Simulation summary

When WPd4 (R-3m) is calculated with RPA@r2SCAN, the ΔEf is -0.03 eV per atom. When NaIrTe₂ (sodium iridium telluride) (P6₃/mmc) ((0001)-plane biaxial strain: -1.5%) is calculated with MS1, the energy relative to the unstrained structure is 5.287 meV/atom and the mean in-plane normal stress in the tension-positive convention is -2.113 GPa. When Zn2ZrN2 (P-3m1) is calculated with HSE06, the volume per atom is 12.7 A^3/atom. When B₅N₂As₃ (Imm2) is calculated with r²SCAN, the lowest zone-center optical phonon frequency (negative if imaginary) is 136.9 cm⁻¹. When HfTa3Pt8 (Immm) is calculated with r²SCAN, the volume per atom is 16.4 A^3/atom. We ran DD-RSH-CAM on ordered Hf₀.₅Zr₀.₅O₂ (P-42₁m) (using the HfTiO₄ cell parameters) and found that its calculated direct band gap is 6.902 eV. When CuZnInSe₃ (copper zinc indium selenide) (Cm) is calculated with LDA, the ΔEf is -0.48 eV per atom. When alpha-quartz silicon(IV) oxide (P3₂21) (sheared by +4.5% between the [1-100] and [0001] axes) is calculated with PET-OMAD-S (machine-learned potential) (remark: without LO-TO splitting), the highest phonon wavenumber at q = 0 (without LO–TO splitting) is 1140 cm⁻¹. Experiment gives unstrained SiO2 (P3221) a highest zone-centre phonon of 1157 cm⁻¹ (1.5 K, infrared reflectivity fit). When ordered WTiS₃.₅Se₀.₅ (P3m1) ((0001)-plane biaxial strain: +3%) is calculated with OFR2, the density of states within about 0.4 eV of the Fermi energy is 0.310 states/eV per atom. When ordered Sn₀.₅Ge₀.₄Si₀.₁ (Imm2) is calculated with GFN1-xTB (tight binding), the GH is 20.18 GPa, the E_Hill is 54.88 GPa, the Poisson's ratio νH in the Hill approximation is 0.360, the empirical-model Hv is 3.047 GPa, the isotropic aggregate VP is 4.133 km/s and the polycrystalline shear wave velocity is 1.935 km/s. When Y₂ZnAlC (yttrium zinc aluminum carbide) (P4/mmm) is calculated with HSE06, the bulk modulus B is 93 GPa. When intermetallic TaRh₂ (Cmcm) ((010)-plane biaxial strain: -1.2%) is calculated with PBEsol (remark: without LO-TO splitting), the highest phonon wavenumber at q = 0 (without LO–TO splitting) is 236 cm⁻¹. We ran PET-MAD-S 1.6 (machine-learned potential) on NbPdGe (niobium palladium germanide) (P6₃mc) and found that its GH is 50.96 GPa, its E_Hill is 137.9 GPa, its elastic stiffness constant C11 is 238.5 GPa, its elastic stiffness constant C12 is 156.6 GPa, its elastic stiffness constant C13 is 118.0 GPa and its elastic stiffness constant C33 is 178.6 GPa. We ran HSE06 on intermetallic Sc₃Zr (Pmm2) and found that its density of states within about 0.2 eV of the Fermi energy is 1.289 states/eV per atom and its mean magnitude of the group velocity on the Fermi surface is 2.477 10⁵ m/s. When SrCa₂Si (strontium calcium silicide) (P4/mmm) is calculated with HSE12s, the calculated band gap is 0.00 eV. We ran WC on Sr2SiO4 (I4/mmm) and found that its effective mass of electrons is 0.54 m_e. When intermetallic Sr₈RuRh₃ (Pm-3m) is calculated with MACE-MPA-0 (machine-learned potential), the bulk modulus B is 26 GPa. We ran LDA on Na₂TiTeO₆ (Fm-3m) (remark: doubtful) and found that its hole effective mass mh* harmonically averaged over directions is 1.343 m_e. We ran r2SCAN+rVV10 on Ga6P2As3Sb (Pmm2) and found that its ΔEf is -0.40 eV per atom. We ran r²SCAN on Al₆N₂P₂SbAs (P1) and found that its unit-cell edge length a is 6.348 Å, its lattice constant b is 6.351 Å, its lattice parameter c is 6.458 Å, its crystal density is 3.468 g/cm³ and its average nearest-neighbour interatomic distance is 2.098 Å. When ordered BeHg₀.₅Zn₀.₅S₂ (P3m1) is calculated with r²SCAN, the lowest zone-center optical phonon frequency (negative if imaginary) is 30.61 cm⁻¹, the average lattice thermal conductivity at room temperature is 3.909 W/m·K, the lattice thermal conductivity perpendicular to the c axis at room temperature is 5.481 W/m·K, the lattice thermal conductivity in the c direction at room temperature is 0.765 W/m·K and the lattice thermal conductivity (κxx + κyy + κzz)/3 at room temperature with one isotope per element is 4.015 W/m·K. We ran r2SCAN+D3(BJ)-ATM on Hf₃TaN₄ (hafnium tantalum nitride) (Pmm2) (under uniaxial strain of +0.75% in the [100] direction) and found that its density of states within about 0.2 eV of the Fermi energy is 0.306 states/eV per atom, its energy relative to the unstrained structure is 1.025 meV/atom and its axial stress under uniaxial loading (tensile positive) is 3.866 GPa. We ran HSE06 on stannite Cu₂HgSnTe₄ and found that its volume per atom is 30.4 A^3/atom. We ran PBEsol on BeMg3S4 (I-42m) and found that its volume per atom is 20.2 A^3/atom.